{"compound": "MgLa2HfO6", "space_group": "C2/m", "method": "DFT-r2SCAN", "theoretical minimum direct band gap [eV]": 4.744}
{"compound": "H4NF", "space_group": "P-43m", "method": "SevenNet-0+D3(BJ) (machine-learned potential)", "volume [Å^3/atom]": 5.4, "expt.": "H4NF (P63mc): volume = 10.17 Å³/atom (diffraction)"}
{"compound": "SnPtS2Se2", "space_group": "P-3m1", "system": "(0001)-plane biaxial strain: +2%", "method": "r2SCAN+D3(BJ)", "remark": "without LO-TO splitting", "maximum zone-center phonon frequency (no LO-TO splitting) [cm-1]": 328}
{"compound": "CoCuSn2", "space_group": "I-4m2", "method": "DFT-HSE06", "remark": "doubtful", "E_f [eV/atom]": 0.22}